Relaxed structures from a DFT study of interstitial C in PbZrO3 (Pbam)

They can include metastable forms and reference structures, such as a clean host or a free molecule. Learned potentials proposed many of the starting structures, and made any amorphous part.

A periodic cell (1 C, 48 O, 16 Pb and 16 Zr atoms, charge -1, net moment 1 μB), relaxed in DD-RSH-CAM:
81
Lattice="-5.9157 0 8.2202 5.9157 0 8.2202 0 11.8259 0" pbc="T T T"
O -0.169 8.994 1.774
O 0.204 2.8 1.972
Zr 1.398 4.492 2.061
O 0.024 5.947 2.129
Zr -1.415 7.369 2.06
Zr 1.499 10.409 2.117
O -0.067 0.012 2.638
Pb 1.853 7.579 4.043
Pb 1.054 1.574 4.09
O -1.369 1.849 4.145
O 1.651 4.191 4.123
Pb -1.906 4.46 4.101
O -1.604 7.593 4.095
O 1.26 10.011 4.157
Pb -1.132 10.426 4.23
O -2.93 5.865 5.912
O -0.043 11.814 5.869
O -2.99 0.024 5.977
O 3.008 5.846 5.969
O -0.016 5.925 6.129
O -3.214 8.65 6.105
O 2.961 11.824 6.051
Zr -1.586 1.481 6.169
Zr 4.352 1.47 6.153
Zr 1.39 4.511 6.163
Zr -1.429 7.372 6.156
Zr 1.558 10.398 6.177
O 2.742 8.73 6.312
O 0.166 2.854 6.369
O -2.799 3.093 6.387
O 3.119 3.056 6.377
O -0.22 9.011 6.364
O -1.245 1.318 8.228
O 4.742 1.298 8.228
Pb -4.756 1.637 8.224
Pb 1.1 1.725 8.226
Pb -1.866 4.307 8.227
Pb 4.035 4.328 8.226
O 1.73 4.585 8.227
O -4.197 4.667 8.227
O 4.12 7.218 8.227
O -1.809 7.364 8.228
Pb -4.135 7.547 8.233
Pb 1.819 7.553 8.229
O -3.931 10.15 8.227
Pb -1.107 10.195 8.227
Pb 4.672 10.232 8.229
O 1.226 10.502 8.227
C -4.952 11.036 8.227
O 0.167 2.854 10.087
O -2.797 3.094 10.068
O 3.122 3.059 10.08
O 2.745 8.733 10.14
O -0.219 9.011 10.089
Zr -1.586 1.48 10.285
Zr 4.352 1.469 10.301
Zr 1.39 4.51 10.29
O -0.018 5.923 10.325
Zr -1.428 7.373 10.3
O -3.213 8.652 10.35
Zr 1.557 10.397 10.278
O 2.958 0 10.405
O -2.991 0.025 10.477
O 3.005 5.85 10.486
O -2.931 5.865 10.539
O -0.043 11.816 10.589
Pb -1.131 10.425 12.229
O -1.37 1.85 12.311
O 1.651 4.192 12.33
Pb -1.905 4.461 12.349
O 1.26 10.012 12.297
Pb 1.054 1.571 12.36
O -1.606 7.591 12.36
Pb 1.854 7.575 12.417
O -0.064 0.014 13.816
O 0.027 5.951 14.325
Zr 1.501 10.408 14.338
Zr 1.397 4.492 14.393
Zr -1.415 7.37 14.395
O 0.2 2.804 14.485
O -0.171 8.996 14.677

A periodic cell (1 C, 48 O, 16 Pb and 16 Zr atoms, charge -2), relaxed in DD-RSH-CAM:
81
Lattice="-5.9157 0 8.2202 5.9157 0 8.2202 0 11.8259 0" pbc="T T T"
O -0.165 8.955 1.819
Zr 1.386 4.483 2.047
O 0.207 2.796 2.057
O 0.008 5.928 2.112
Zr -1.426 7.353 2.065
Zr 1.474 10.423 2.073
O -0.069 0.013 2.637
Pb 1.834 7.613 4.048
Pb 1.068 1.602 4.057
O -1.371 1.83 4.143
O 1.66 4.192 4.123
O -1.604 7.573 4.095
Pb -1.906 4.456 4.179
O 1.25 10.029 4.16
Pb -1.115 10.419 4.228
O -2.94 5.873 5.915
O -0.056 11.798 5.897
O -3.015 0.066 6.02
O 3 5.839 5.982
O 2.966 0.006 6.063
O -0.031 5.918 6.138
O -3.204 8.667 6.085
Zr -1.568 1.483 6.163
Zr 4.369 1.478 6.169
Zr 1.399 4.522 6.157
Zr -1.444 7.377 6.155
Zr 1.572 10.409 6.178
O -2.756 3.138 6.318
O 2.713 8.703 6.258
O 0.181 2.853 6.362
O 3.12 3.048 6.398
O -0.222 9.005 6.358
O 4.78 1.301 8.227
O -1.248 1.367 8.227
Pb -4.63 1.484 8.223
Pb 1.116 1.745 8.226
Pb -1.868 4.316 8.228
Pb 4.024 4.338 8.227
O 1.718 4.575 8.227
O -4.181 4.672 8.227
O 4.104 7.213 8.227
O -1.825 7.384 8.228
Pb -4.156 7.604 8.241
Pb 1.823 7.574 8.231
O -3.94 10.077 8.227
Pb -1.116 10.191 8.228
Pb 4.7 10.232 8.228
O 1.232 10.462 8.227
C -5.004 11.037 8.227
O 0.181 2.853 10.093
O 3.122 3.05 10.057
O -2.757 3.136 10.13
O -0.222 9.005 10.096
O 2.715 8.706 10.196
Zr -1.569 1.482 10.292
Zr 4.37 1.477 10.284
Zr 1.399 4.521 10.297
O -0.032 5.916 10.316
Zr -1.442 7.376 10.303
Zr 1.572 10.409 10.277
O 2.965 0.007 10.392
O -3.015 0.065 10.434
O -3.206 8.666 10.367
O 2.997 5.843 10.467
O -2.941 5.872 10.536
O -0.055 11.8 10.558
Pb -1.114 10.419 12.23
O -1.375 1.829 12.311
O 1.66 4.195 12.33
Pb -1.905 4.456 12.281
O 1.25 10.03 12.295
Pb 1.068 1.602 12.396
O -1.606 7.572 12.36
Pb 1.835 7.612 12.412
O -0.066 0.015 13.818
O 0.009 5.931 14.34
O 0.201 2.803 14.394
Zr 1.384 4.485 14.408
Zr -1.425 7.355 14.391
Zr 1.477 10.422 14.382
O -0.167 8.96 14.629

A periodic cell (1 C, 48 O, 16 Pb and 16 Zr atoms, net moment 2 μB), relaxed in DD-RSH-CAM with forces of up to 0.28 eV/Å left:
81
Lattice="-5.9157 0 8.2202 5.9157 0 8.2202 0 11.8259 0" pbc="T T T"
O 0.226 2.849 1.832
O -0.189 8.979 1.837
Zr 1.422 4.502 2.037
Zr -1.404 7.355 2.045
O 0.008 5.929 2.14
O 0.003 0.019 2.347
Pb 1.163 1.576 4.002
Pb 1.861 7.559 4.03
O -1.161 1.939 4.051
O 1.673 4.132 4.081
Pb -1.862 4.446 4.101
O -1.678 7.661 4.088
O 1.426 10.062 4.084
Pb -1.145 10.367 4.161
C -2.953 0.018 5.336
O -0.004 -0.001 5.795
O -2.953 5.929 5.887
O 2.962 5.921 5.852
O -0.008 5.931 6.041
O 2.949 0.026 6.087
Zr 4.363 1.433 6.135
Zr -1.35 1.613 6.145
Zr 1.435 4.538 6.14
Zr -1.419 7.374 6.13
Zr 1.56 10.407 6.133
O 0.27 2.838 6.323
O -2.708 3.114 6.302
O 3.208 3.132 6.303
O 2.732 8.738 6.332
O -3.188 8.758 6.307
O -0.223 9.038 6.295
O -2.955 0.019 6.613
O 4.713 1.334 8.207
O -1.105 1.355 8.204
Pb -4.789 1.661 8.191
Pb -1.84 4.342 8.238
Pb 4.092 4.287 8.2
O -4.158 4.628 8.192
O 1.77 4.623 8.195
O 4.146 7.229 8.201
O -1.753 7.251 8.197
Pb -4.08 7.536 8.236
Pb 1.831 7.578 8.208
Pb -1.125 10.214 8.193
O -4.796 10.5 8.209
O 1.202 10.528 8.213
Pb 1.199 1.669 8.32
Pb 4.729 10.196 8.319
O 0.188 2.885 10.058
O -2.753 3.101 10.061
O 3.151 3.09 10.07
O -3.18 8.746 10.094
O 2.751 8.761 10.088
O -0.251 9.037 10.08
O -2.939 0.006 10.285
Zr -1.529 1.467 10.253
Zr 4.389 1.473 10.271
Zr 1.418 4.498 10.268
Zr -1.411 7.342 10.252
Zr -4.382 10.416 10.253
Zr 1.546 10.412 10.268
O 2.971 0.016 10.393
O 0.023 5.95 10.354
O -2.955 5.935 10.5
O 2.962 5.93 10.51
O 0.011 0.021 10.564
Pb -1.16 10.277 12.134
O -1.414 1.796 12.304
O 1.682 4.201 12.31
Pb 1.865 7.443 12.261
O -1.672 7.726 12.298
O 1.172 9.93 12.269
Pb 1.149 1.51 12.4
Pb -1.863 4.307 12.355
O 0.021 0.046 14.04
O -0.013 5.923 14.259
Zr 1.413 4.509 14.354
Zr -1.448 7.341 14.355
Zr 1.35 10.246 14.361
O 0.235 2.832 14.513
O -0.249 9.007 14.562

A periodic cell (1 C, 48 O, 16 Pb and 16 Zr atoms), relaxed in DD-RSH-CAM:
81
Lattice="-5.9157 0 8.2202 5.9157 0 8.2202 0 11.8259 0" pbc="T T T"
O 0.283 2.817 1.967
Zr 1.444 4.559 2.022
O 0.001 5.929 2.033
Zr -1.432 7.318 2.031
O -0.249 9.046 2.081
O 0 0.021 2.368
Pb 1.173 1.62 3.842
Pb -1.1 10.262 3.914
O -1.1 1.942 4.05
Pb -1.801 4.205 3.955
Pb 1.805 7.755 4.004
O 1.693 4.366 4.097
O -1.683 7.494 4.105
O 1.3 10.105 4.112
C -2.955 0.02 5.365
O -0.005 0.014 6.019
O 2.962 0.018 6.149
Zr -1.399 1.521 6.116
Zr 1.423 4.515 6.106
Zr -1.407 7.365 6.105
Zr 4.399 1.396 6.15
O -2.713 3.135 6.171
O 3.203 3.139 6.182
O 0.009 5.933 6.244
O -3.196 8.732 6.176
O 2.715 8.723 6.18
Zr 1.523 10.469 6.151
O 0.233 2.882 6.26
O -0.18 8.975 6.266
O -2.954 5.933 6.443
O 2.962 5.932 6.451
O -2.954 0.018 6.636
Pb 4.091 4.335 7.974
Pb -1.84 4.381 7.997
Pb -4.066 7.49 8
Pb 1.83 7.524 7.981
O -1.17 1.607 8.235
O 4.651 1.555 8.231
Pb 1.185 1.844 8.165
Pb -4.78 1.854 8.175
O -4.21 4.234 8.211
O 1.681 4.219 8.222
O -1.693 7.632 8.21
O 4.242 7.648 8.221
Pb -1.133 10.008 8.172
Pb 4.737 10.03 8.17
O -4.741 10.254 8.233
O 1.265 10.309 8.228
Zr -1.539 1.448 10.206
Zr 1.439 4.547 10.25
O -2.949 5.926 10.163
O 2.961 5.934 10.227
Zr -1.439 7.306 10.241
O -0.283 9.055 10.189
Zr -4.377 10.412 10.206
O -2.953 0.014 10.287
Zr 4.367 1.455 10.252
O 0.248 2.823 10.304
O 0.013 5.945 10.258
Zr 1.552 10.404 10.25
O 2.957 0.02 10.395
O -2.748 3.074 10.357
O 3.158 3.082 10.363
O -3.168 8.784 10.353
O 2.758 8.778 10.354
O 0.01 0.025 10.589
Pb 1.108 1.592 12.126
Pb -1.168 10.237 12.072
Pb -1.801 4.109 12.209
Pb 1.806 7.652 12.165
O -1.292 1.758 12.333
O 1.688 4.38 12.326
O -1.687 7.505 12.318
O 1.106 9.922 12.268
O 0.013 0.029 14.245
Zr 1.414 4.499 14.325
Zr -1.417 7.348 14.328
Zr 1.404 10.342 14.334
O 0.179 2.899 14.5
O 0.002 5.936 14.467
O -0.232 8.987 14.477

A periodic cell (48 O, 16 Pb and 16 Zr atoms), relaxed in DD-RSH-CAM with forces of up to 0.11 eV/Å left:
80
Lattice="-5.9157 0 8.2202 5.9157 0 8.2202 0 11.8259 0" pbc="T T T"
O 0.027 0.01 1.681
Zr 1.448 4.517 2.045
Zr -1.391 7.34 2.037
O -0.185 9.007 2.042
O 0.254 2.81 2.054
O -0.005 5.896 2.102
O -1.209 1.5 4.094
Pb 1.165 1.831 4.149
O 1.68 4.17 4.103
Pb -1.853 4.402 4.09
O -1.633 7.662 4.095
O 1.264 10.334 4.1
Pb -1.124 10.01 4.184
Pb 1.871 7.45 4.285
O -2.937 5.924 5.805
O 2.977 5.919 5.808
O 0.224 2.85 6.088
O 0.05 5.937 6.08
O -0.165 8.966 6.065
Zr -4.347 10.426 6.148
O -2.944 0.016 6.176
Zr -1.511 1.411 6.151
Zr 4.401 1.407 6.157
O -2.724 3.098 6.19
O 3.215 3.12 6.161
Zr 1.421 4.475 6.196
Zr -1.391 7.341 6.192
O -3.151 8.737 6.168
O 2.735 8.707 6.167
Zr 1.537 10.442 6.167
O 2.99 11.819 6.209
O 0.023 0.007 6.375
O -1.271 1.731 8.209
O 4.624 1.757 8.212
Pb -1.796 4.084 8.219
Pb 4.14 4.092 8.244
O 1.763 4.438 8.217
O -4.161 4.451 8.213
O -1.701 7.39 8.212
O 4.192 7.387 8.211
Pb -4.078 7.744 8.248
Pb 1.821 7.751 8.23
O -4.589 10.088 8.203
O 1.336 10.089 8.213
Pb -4.804 1.515 8.325
Pb 4.864 10.322 8.252
Pb 1.106 1.5 8.35
Pb -1.102 10.302 8.424
O 0.017 11.824 9.914
O 2.96 0.022 10.184
O -2.735 3.07 10.191
O 3.208 3.098 10.228
O 2.765 8.741 10.217
O -3.122 8.774 10.169
O -2.922 11.813 10.16
Zr -1.54 1.444 10.308
Zr 4.388 1.429 10.298
O 0.258 2.796 10.26
Zr 1.429 4.508 10.259
O 0.03 5.925 10.325
Zr -1.42 7.308 10.274
O -0.226 9.038 10.267
Zr -4.35 10.389 10.306
Zr 1.582 10.388 10.303
O -2.936 5.916 10.529
O 2.979 5.906 10.594
O -1.21 1.488 12.324
O 1.674 4.156 12.314
O -1.628 7.673 12.326
O 1.231 10.341 12.321
Pb 1.176 1.819 12.39
Pb -1.851 4.409 12.447
Pb 1.901 7.411 12.384
Pb -1.138 10.005 12.367
O 0.228 2.841 14.31
O 0.015 5.906 14.296
O -0.2 9.001 14.34
Zr 1.446 4.483 14.406
Zr -1.375 7.341 14.412
O 0.015 0.005 14.671

A periodic cell (1 C, 48 O, 16 Pb and 16 Zr atoms, charge +3, atomic moments summing to 0.7 μB), relaxed in r2SCAN with forces of up to 0.20 eV/Å left:
81
Lattice="-5.9157 0 8.2202 5.9157 0 8.2202 0 11.8259 0" pbc="T T T"
O -0.037 8.886 1.66
O 0.247 2.767 1.919
Zr 1.451 4.45 2.043
Zr -1.462 7.405 2.132
Zr 1.452 10.333 2.103
O 0.077 5.947 2.294
O -0.07 11.736 2.43
Pb 1.173 1.583 4.02
O -1.295 1.792 4.096
O 1.649 4.078 4.12
Pb -1.795 4.445 4.061
O 1.221 9.869 4.126
Pb -1.266 10.461 4.143
Pb 1.325 7.235 4.16
O -1.164 7.814 4.192
O -2.915 5.904 5.77
O 3.018 5.898 5.827
O -0.072 11.675 5.876
O -3.006 0.029 6.027
O 2.941 0.02 6.012
O 0.109 5.996 6.012
Zr 1.609 10.396 6.038
Zr -1.519 1.492 6.12
Zr 4.394 1.485 6.193
Zr 1.447 4.432 6.161
Zr -1.557 7.323 6.215
O -2.756 3.098 6.341
O 2.88 8.785 6.304
O 0.212 2.796 6.399
O 3.168 3.097 6.389
O -3.004 8.852 6.455
O 0.003 8.855 7.028
O -1.246 1.214 8.218
O 4.777 1.191 8.22
Pb -4.668 1.532 8.218
Pb 1.149 1.565 8.217
Pb -1.743 4.361 8.218
Pb 4.199 4.423 8.222
O -4.171 4.72 8.218
O 1.808 4.716 8.217
O -1.788 6.873 8.218
O 4.295 7.049 8.217
Pb 1.892 7.229 8.221
Pb -4.387 7.511 8.221
C 0.102 9.508 8.22
Pb 4.7 10.222 8.221
O 1.167 10.376 8.219
O -4.699 10.729 8.217
Pb -2.012 10.714 8.225
O 0.008 8.852 9.409
O 0.21 2.797 10.031
O 3.167 3.096 10.047
O -3 8.857 9.978
O -2.757 3.098 10.092
O 2.884 8.789 10.132
Zr 4.393 1.484 10.246
Zr -1.557 7.323 10.222
Zr -1.519 1.494 10.319
Zr 1.446 4.433 10.277
O -3.006 0.029 10.397
O 2.939 0.021 10.43
O 0.107 5.994 10.424
Zr 1.607 10.396 10.4
O 3.019 5.898 10.601
O -0.074 11.674 10.556
O -2.917 5.907 10.669
O -1.163 7.814 12.244
O -1.3 1.788 12.341
O 1.649 4.079 12.315
Pb 1.32 7.235 12.281
O 1.219 9.867 12.31
Pb -1.262 10.459 12.296
Pb 1.175 1.578 12.429
Pb -1.792 4.444 12.374
O -0.069 11.738 14.005
O 0.078 5.95 14.14
Zr -1.463 7.405 14.308
Zr 1.455 10.334 14.337
Zr 1.45 4.45 14.393
O 0.248 2.768 14.514
O -0.042 8.89 14.773

A periodic cell (1 C, 48 O, 16 Pb and 16 Zr atoms, charge +1, atomic moments summing to 0.6 μB), relaxed in r2SCAN with forces of up to 0.23 eV/Å left:
81
Lattice="-5.9157 0 8.2202 5.9157 0 8.2202 0 11.8259 0" pbc="T T T"
O -0.113 8.934 1.787
O 0.266 2.78 1.907
Zr 1.43 4.475 2.049
Zr -1.45 7.354 2.02
O -0.044 11.808 2.136
O -0.048 5.874 2.26
Pb -1.34 10.204 3.705
Pb 1.251 1.615 3.899
O -1.22 1.779 4.125
O 1.641 4.056 4.11
Pb -1.766 4.569 4.058
Pb 1.813 7.367 4.052
O -1.597 7.782 4.11
O 1.19 10.176 4.136
O -2.95 5.864 5.683
O 2.89 6.006 5.772
O -3.036 0.338 6.041
O -0.093 5.819 6.03
C -2.155 11.08 6.013
O -0.837 11.493 5.996
O 2.732 0.119 6.083
Zr 4.31 1.432 6.162
Zr -1.399 1.809 6.198
Zr 1.464 4.505 6.167
Zr -1.443 7.381 6.178
Zr -4.272 10.274 6.161
Zr 1.456 10.277 6.178
O 0.381 2.734 6.349
O 3.234 3.19 6.328
O -3.328 8.44 6.339
O -2.741 3.214 6.392
O 2.812 8.861 6.428
O -0.1 8.855 6.576
O -1.155 1.27 8.212
O 4.654 1.361 8.213
Pb -4.762 1.459 8.202
Pb 4.189 4.317 8.214
O 1.793 4.734 8.216
O -4.137 4.782 8.229
O -1.828 7.016 8.238
O 4.16 7.049 8.206
Pb 4.798 10.306 8.163
O -4.597 10.582 8.19
O 1.129 10.798 8.205
Pb 1.339 1.48 8.313
Pb -1.708 4.53 8.336
Pb -4.226 7.45 8.295
Pb 1.7 7.482 8.274
Pb -1.256 10.331 8.411
O -0.011 8.838 9.971
O 2.88 8.857 9.994
O 0.256 2.753 10.146
O 3.178 3.137 10.064
O -2.714 3.172 10.142
O -3.062 8.805 10.102
Zr -1.515 1.476 10.244
Zr 4.373 1.476 10.307
Zr 1.432 4.448 10.281
O -0.102 5.799 10.342
Zr -1.405 7.388 10.306
Zr -4.368 10.393 10.293
Zr 1.505 10.379 10.269
O -3.052 0.12 10.371
O 2.872 0.09 10.389
O -0.136 11.705 10.568
O -3.017 5.97 10.662
O 2.913 5.958 10.652
O -1.348 1.783 12.335
O 1.596 4.062 12.323
Pb -1.784 4.358 12.326
O -1.605 7.76 12.335
O 1.312 10.049 12.329
Pb 1.119 1.621 12.391
Pb 1.735 7.348 12.466
Pb -1.112 10.387 12.45
O 0.021 5.947 14.231
O -0.075 11.752 14.182
Zr 1.428 4.457 14.389
Zr -1.422 7.371 14.39
O 0.236 2.787 14.518
O -0.15 8.982 14.594

A periodic cell (1 C, 48 O, 16 Pb and 16 Zr atoms, charge +1, atomic moments summing to 0.6 μB), relaxed in r2SCAN with forces of up to 0.23 eV/Å left:
81
Lattice="-5.9157 0 8.2202 5.9157 0 8.2202 0 11.8259 0" pbc="T T T"
O 0.012 2.987 1.75
O -0.254 9.071 1.927
Zr 1.405 4.439 2.086
O 0.102 6.026 2.122
Zr -1.432 7.377 2.061
O 0.136 0.121 2.348
O -1.313 1.776 4.11
O 1.606 4.064 4.115
Pb 1.784 7.468 4.107
O -1.595 7.764 4.104
O 1.348 10.042 4.116
Pb 1.112 1.437 4.232
Pb -1.736 4.477 4.243
Pb -1.119 10.207 4.168
O -2.964 5.961 5.683
O 3.027 5.819 5.771
O 0.074 0.072 5.963
C -3.76 0.745 6.013
O -0.022 5.879 6.009
O -2.88 11.487 6.043
O 3.184 11.707 6.083
Zr -1.644 1.552 6.162
Zr 1.422 4.455 6.169
Zr -1.429 7.368 6.169
Zr 1.606 10.394 6.162
O -2.587 3.386 6.339
O 2.682 8.635 6.329
O -0.236 9.039 6.296
O 0.15 2.844 6.374
O 3.104 2.965 6.426
O -3.175 8.613 6.39
O 4.785 1.028 8.207
O -1.318 1.242 8.191
Pb 1.119 1.52 8.163
O -4.086 4.809 8.238
O 1.755 4.777 8.205
O -1.779 7.045 8.229
O 4.123 7.093 8.216
Pb 1.727 7.509 8.214
Pb -1.154 10.364 8.202
O 1.26 10.466 8.212
O -4.76 10.554 8.212
Pb 4.215 4.343 8.273
Pb -1.689 4.377 8.295
Pb -4.208 7.296 8.336
Pb 4.577 10.347 8.316
Pb -4.66 1.493 8.411
O 0.112 2.891 10.007
O 3.036 2.97 9.993
O -2.854 3.021 10.1
O -3.201 8.655 10.142
O 2.737 8.688 10.065
O -0.267 9.047 10.127
Zr 1.45 4.472 10.239
Zr -4.401 10.35 10.244
Zr -1.548 1.433 10.294
Zr 4.41 1.447 10.27
Zr -1.429 7.351 10.269
Zr 1.542 10.35 10.307
O 0.046 0.019 10.357
O -2.863 11.706 10.371
O 3.042 11.738 10.389
O 0.048 5.952 10.48
O -2.899 5.857 10.662
O 3.003 5.868 10.652
Pb 1.34 1.624 11.927
Pb -1.251 10.211 12.118
O 1.594 4.045 12.329
Pb -1.812 4.457 12.271
Pb 1.767 7.255 12.279
O -1.642 7.77 12.33
O 1.218 10.049 12.345
O -1.19 1.65 12.358
O 0.838 0.332 14.217
O 0.093 6.006 14.251
Zr -1.456 1.549 14.401
Zr 1.443 4.445 14.398
Zr -1.465 7.321 14.387
Zr 1.398 10.017 14.417
O -0.381 9.092 14.57
O 0.101 2.971 14.797
